lanthanum(III) bromide (LaBr$_3$) (R$\bar{3}$, No. 148), lattice parameters set to YBr$_3$ values
functional: HSE06+D3
bulk modulus: 14 GPa

FeCo$_2$Ni$_2$ (R3m, No. 160)
functional: r2SCAN
remark: doubtful: it includes the strain energy of another functional's geometry
ΔH$_f$: 0.02 eV atom⁻¹

Ni$_5$Si (Cmmm, No. 65), FM state
functional: r2SCAN
unit-cell edge length a: 3.514 Å
unit cell dimension b: 10.25 Å
length of lattice vector c: 3.483 Å
D$_{calc}$: 8.513 g cm⁻³
mean NN distance: 2.422 Å

La$_2$TeS (R$\bar{3}$m, No. 166)
functional: r2SCAN
cell volume per atom: 29.7 Å³ per atom

MgNiSn2O6 (R3), spins alternating (0001) planes
functional: r2SCAN
cell volume per atom: 11.2 Å³ per atom

BNH2 (P43212), at 0.5 GPa
functional: rVV10
cell volume per atom: 8.8 Å³ per atom
experimental value: BNH2 (P43212) at ambient pressure: volume = 10.14 Å³/atom (diffraction)

MgLa$_2$Li$_3$Al$_4$ (P$\bar{4}$m2, No. 115), lattice parameters set to MgLa$_2$Zn$_3$Al$_4$ values
functional: PBEsol
bulk modulus: 61 GPa

CaGe$_4$O$_4$ (I4$_1$/amd, No. 141)
functional: MACE-MPA-0 (machine-learned potential)
cell volume per atom: 23.4 Å³ per atom

AgCu$_2$MnSe$_4$ (Fmm2, No. 42)
functional: r2SCAN
electronic density of states near the Fermi level (within about 0.4 eV): 0.651 states/eV per atom
spin polarization near E$_F$: 27.89 %
maximum spin magnetic moment on a single atom: 3.719 μB

Ca2Co3Au (R-3m)
functional: vdW-DF-C09
electronic density of states near the Fermi level (within about 0.2 eV): 0.850 states/eV per atom
spin polarization near E$_F$: -52.69 %
maximum spin magnetic moment on a single atom: 1.282 μB

Cd$_4$AgAl$_3$ (P4/mmm, No. 123)
functional: PBEsol
ΔH$_f$: 0.09 eV atom⁻¹

Pd$_5$CuAg$_4$ (P4/mmm, No. 123)
functional: PET-OMat-S (machine-learned potential)
elastic modulus C$_{44}$: 62.24 GPa
isotropic Poisson ratio (VRH): 0.368
longitudinal sound speed in the polycrystalline material: 4.032 km s⁻¹
S-wave velocity of the polycrystalline material: 1.845 km s⁻¹
Debye temperature derived from elastic moduli: 246.1 K

Cr$_6$C$_5$ (C2/m, No. 12)
functional: PBEsol
Debye temperature derived from elastic moduli: 750.0 K

MgMn$_4$S$_4$Te (I$\bar{4}$m2, No. 119)
functional: r2SCAN
cell volume per atom: 24.2 Å³ per atom

Sr$_3$NiO$_4$ (R$\bar{3}$c, No. 167)
functional: PBEsol
net spin moment: 0.25 μB per atom

Rb2Na3Br5 (C2/m), -1% uniaxial strain along [001]
functional: rSCAN
calculated direct gap E$_g$,dir: 4.559 eV